cubic BaTiO3, under biaxial strain of -2% in the (001) plane | PBE | computed direct band gap: 1.856 eV; vs experiment: unstrained BaTiO3 (Pm-3m): band gap = 3.41 eV (thermal gap from high-temperature equilibrium conductivity (above 600 C), conductivity minimum vs PO2)
hexagonal Na3Sb [P63/mmc] | PET-OMAD-S (machine-learned potential) (remark: without LO-TO splitting) | ω_max(Γ): 197 cm⁻¹
Li2O [Fm-3m], at 6 GPa | GLLB-SC | computed direct band gap: 9.722 eV
KO3Br [R3m, No. 160] | PBEsol+D3 (remark: doubtful: it relaxed to a cell whose proportions differ from the given one's by over 8%) | m_h* (harmonic average over directions): 1.446 m0
SnSi2O6 [C2/c, No. 15], under biaxial strain of -0.5% in the (100) plane | PBEsol | static dielectric constant κ: 7.1
CrMnTe2 [Pmma, No. 51], Pmma before structural optimization | HSEsol | total magnetic moment per atom: 2.13 μB per atom
MgZnO2 [P3m1, No. 156] | PBEsol | wavenumber of the lowest-lying optical phonon at the Brillouin zone centre (negative if imaginary): 75.89 cm⁻¹ | ⟨ε_∞⟩: 4.156 | orientationally averaged refractive index in the long-wavelength limit: 2.038 | linear birefringence (e-ray index minus o-ray index): -0.032
FeNi [Pm-3m, No. 221] | LDA | density of electronic states g(E) within roughly 0.2 eV on either side of the Fermi level: 1.639 states/eV per atom | spin polarization near E_F: -83.54 % | maximum atom-resolved spin moment: 2.583 μ_B; vs experiment: Fe0.5Ni0.5 (alloy, Fm-3m): ordered moment = 2.54 μB (single crystal, for Fe, 300 K, disordered, neutron scattering)
ScTaInAs [Pmmn, No. 59] | PET-OMAD-S (machine-learned potential) (remark: without LO-TO splitting) | ω_max(Γ): 291 cm⁻¹
fluorite-type NbH2 [Fm-3m] | PBEsol | cell volume per atom: 7.7 A^3/atom; vs experiment: volume = 7.92 Å³/atom (diffraction)
MgGeN2 [P3m1, No. 156], at the lattice parameters of MgSiN2 | PBE | compression modulus: 202 GPa
wurtzite GaN [P6_3mc, No. 186] | GLLB-SC | average electron effective mass: 0.19 m0; vs experiment: electron mass = 0.2 m_e (wurtzite)
Ba4PbSn5O15 [P4/mmm, No. 123], under +6.75% shear between [100] and [001] | PET-OMat-S+D3(BJ) (machine-learned potential) | elastic strain energy: 17.96 meV/atom | shear stress: 6.020 GPa
MgZn5O6 [Cm, No. 8], under biaxial strain of -0.8% in the (001) plane | HSE06@PBE | computed direct band gap: 2.819 eV
In2Al5AsSb4P2 [Cm, No. 8], uniaxial strain ∥ [100]: -0.5% | MACE-MPA-0 (machine-learned potential) | elastic strain energy: 0.109 meV/atom | σ_uniaxial (tensile > 0): -0.251 GPa
Zr3VC4 [Pm-3m, No. 221] | PW91 | enthalpy of formation: -0.71 eV per atom
NbSSe, sheet, +3% biaxial strain in its plane | r2SCAN | wavenumber of the lowest-lying optical phonon at the Brillouin zone centre (negative if imaginary): 143.2 cm⁻¹
LaBiAl2O6 [P4/nbm, No. 125] | LDA | cell volume per atom: 10.5 A^3/atom
TaRePb2Si2 [C2/m, No. 12] | PBEsol | enthalpy of formation: 0.45 eV per atom
Sc4In3YN8 [Pm, No. 6], under biaxial strain of +0.8% in the (001) plane | r2SCAN | average electron effective mass: 0.47 m0
SrCuMnAs2 [I-4m2, No. 119] | LAK | computed VBM–CBM gap: 0.00 eV
As [Pm-3m] | SCAN (remark: doubtful) | density of electronic states g(E) within roughly 0.2 eV on either side of the Fermi level: 0.391 states/eV per atom
FeMnCdPb [P4mm, No. 99], P = 3 GPa | PBEsol | total magnetic moment per atom: 1.46 μB per atom
WS2, 2D slab, under an in-plane biaxial strain of +0.75% | LDA | valence band maximum below the vacuum level: 5.97 eV
BaSrTi2O6 [Cm, No. 8], under biaxial strain of -1.5% in the (001) plane | PBE (remark: doubtful) | m_h* (harmonic average over directions): 1.317 m0
cubic perovskite CaNiH3 | PBEsol | enthalpy of formation: -0.56 eV per atom
YFe6GaGe5 [P6mm] | PBE | total magnetic moment per atom: 0.00 μB per atom
WMoS4, 2D slab | PET-OMAD-S (machine-learned potential) | average in-plane Young's modulus of the sheet: 122.5 N/m
NaTaO3 [Pnma, No. 62] | GLLB-SC | computed direct band gap: 4.647 eV; vs experiment: band gap = 4.0 eV (perovskite, approximate)
TaNbP2 [C2], +0.5% biaxial strain in the (010) plane | PBE | cell volume per atom: 16.0 A^3/atom
NaCu3S2 [C2/m, No. 12] | PBE (remark: doubtful) | m_h* (harmonic average over directions): 0.881 m0
MgIn2Se4, 2D slab | PBE | valence band maximum below the vacuum level: 5.06 eV